DFT results

LiCd2AlTe4 (space group I-42m); AM05; CBM effective mass 0.14 m_e
C6F4Cl2 (space group P21/c); rVV10; CBM effective mass 0.67 m_e
PbSi4C4Sn (space group Cm); vdW-DF3-opt1; DOS near E_F (about ±0.2 eV) 0.144 states/eV per atom
Sb3S4 (space group R-3m); rVV10; lowest Γ-point phonon frequency excluding acoustic modes (imaginary reported as negative) 35.13 cm⁻¹
Ag3InP2O8 (space group C2/m), +3% biaxial strain in the (001) plane, other dimensions held; AK13; calculated min. direct gap 2.748 eV
MgSn2O3 (space group P4mm); HSE06+D3(BJ); calculated min. direct gap 2.312 eV
MgAg2Sn (space group P4/mmm); LDA (remark: without LO-TO splitting); highest-frequency Γ mode without LO–TO splitting 235 cm⁻¹
Cd3SnSe4 (space group I-42m); HSE06; calculated min. direct gap 2.165 eV
Ge3TeSSe4 (space group P3m1), on the lattice of Pt3TeSSe4; r²SCAN; R(589 nm) 61.91 %; n at 589 nm 2.674; absorption index k at 589 nm 3.819; n at 193 nm 1.075; absorption index k at 193 nm 2.295
Mo3Pt5 (space group Pmm2), +3.6% uniaxial strain along [100]; AM05; DOS near E_F (about ±0.2 eV) 0.866 states/eV per atom
RbMg4As3 (space group P4/mmm); HSE06; calculated bandgap energy 1.72 eV
CsSiN (space group P4/nmm); r²SCAN+SOC (remark: doubtful); harmonic mean of the directional hole effective masses 2.250 m_e
ordered Cd0.5Hg0.5S (space group Pna21); mTASK; harmonic mean of the directional hole effective masses 0.383 m_e
Bi2OS2 (space group P21/c); HSE06; calculated bandgap energy 2.30 eV; vs observed: Bi2OS2 (P4/nmm): optical gap 0.99 eV (from a Tauc plot that assumes a direct transition, at an unstated temperature, by diffuse reflectance, on a powder)
Mg2Hg3ZnS6 (space group P3m1), at 0.5 GPa; AM05; CBM effective mass 0.11 m_e
Y3Ta2N5O2 (space group I4/mmm), at 10 GPa; r²SCAN (remark: doubtful); harmonic mean of the directional hole effective masses 0.243 m_e